Simulation summary

SevenNet-l3i5 (machine-learned potential) gives trigonal Al2C4Mo3Ti3 (#164) (remark: without LO-TO splitting) a top zone-centre optical mode of 658 cm⁻¹.
PET-OMat-S (machine-learned potential) gives TiAg3Al8 (C222) (remark: without LO-TO splitting) a top zone-centre optical mode of 352 cm⁻¹.
PET-OMat-S (machine-learned potential) gives orthorhombic HfN3NbTa (#44) (remark: without LO-TO splitting) a top zone-centre optical mode of 593 cm⁻¹.
PET-OMAD-S+D3(BJ) (machine-learned potential) gives MgZn2S3 (P3m1) (+2% biaxial strain in the (0001) plane) (remark: without LO-TO splitting) a top zone-centre optical mode of 380 cm⁻¹.
MEAM (force field) gives B2 CoFe (-3% axial strain along [110] at fixed cross-section) (remark: without LO-TO splitting) a top zone-centre optical mode of 323 cm⁻¹.
PET-OMAD-S (machine-learned potential) gives ZrTi4N5 (R-3m) (remark: without LO-TO splitting) a top zone-centre optical mode of 612 cm⁻¹.
PBE+D3(BJ) gives hexagonal HgPbSeTe (#186) (remark: without LO-TO splitting) a top zone-centre optical mode of 158 cm⁻¹.
In the lab, InN (F-43m) shows a highest zone-centre phonon of 457 cm⁻¹ (film, Raman scattering). DFT (LDA) gives hexagonal InN (under biaxial strain of -2.25% in the (10-10) plane) (remark: without LO-TO splitting) a top zone-centre optical mode of 595 cm⁻¹.
PET-OMat-S (machine-learned potential) gives tetragonal NbW4 (#139) (remark: without LO-TO splitting) a top zone-centre optical mode of 245 cm⁻¹.
DFT-PBE gives tetragonal BaTe2 (#140) (remark: without LO-TO splitting) a top zone-centre optical mode of 167 cm⁻¹.
SevenNet-0+D3(BJ) (machine-learned potential) predicts that trigonal S3SeW2 (#164) (under biaxial strain of -1.2% in the (0001) plane) (remark: without LO-TO splitting) has a top zone-centre optical mode of 412 cm⁻¹.
MACE-MPA-0 (machine-learned potential) gives IrCuAl (P3m1) (remark: without LO-TO splitting) a top zone-centre optical mode of 310 cm⁻¹.
DFT-PBEsol gives a free-standing 2D crystal of Br6GeZn (remark: without LO-TO splitting) a top zone-centre optical mode of 264 cm⁻¹.
PET-OMAD-S (machine-learned potential) gives Na6SiTe (Pmmm) (remark: without LO-TO splitting) a top zone-centre optical mode of 244 cm⁻¹.
r²SCAN+SOC gives cubic ScTe (#225) (remark: without LO-TO splitting) a top zone-centre optical mode of 199 cm⁻¹.
SevenNet-l3i5 (machine-learned potential) gives monoclinic Al2Ga3InN6 (#6) (remark: without LO-TO splitting) a top zone-centre optical mode of 719 cm⁻¹.